Q: What does DFT (PBEsol) give for rubidium (space group No. 139)?
A: The average DOS within approximately ±0.2 eV of the Fermi level is 0.884 states/eV per atom, the average v$_{F}$ is 7.350 10⁵ m/s, the isotropic shear modulus μ (Hill approximation) is 0.96 GPa, the Hill-averaged Young's modulus is 2.59 GPa, the ΔE vs. BCC is -0.22 meV/atom and the Poisson's ratio (Voigt–Reuss–Hill average) is 0.355.
When Rb (bcc, Im-3m) is measured, the shear modulus is 0.91 GPa, the Young's modulus is 2.35 GPa and the Poisson's ratio is 0.292.

Q: What does DFT-LDA give for A7 antimony (under an applied pressure of 2 GPa)?
A: The mean atomic volume is 28.7 Å³ per atom.
Experiment gives Sb (R-3m) at ambient pressure a volume of 30.21 Å³/atom (299 K, diffraction).

Q: What does revPBE give for CsCl-type ScPt?
A: The average DOS within approximately ±0.2 eV of the Fermi level is 0.595 states/eV per atom and the average v$_{F}$ is 7.509 10⁵ m/s.

Task: estimate the DFT (PBE) result for ScAlN2 (space group P4/mmm) (-1% uniaxial strain along [110]).
Answer: hole effective mass (harmonic mean over directions) 0.285 m_e, strain energy 1.118 meV/atom and uniaxial normal stress (compression negative) -3.441 GPa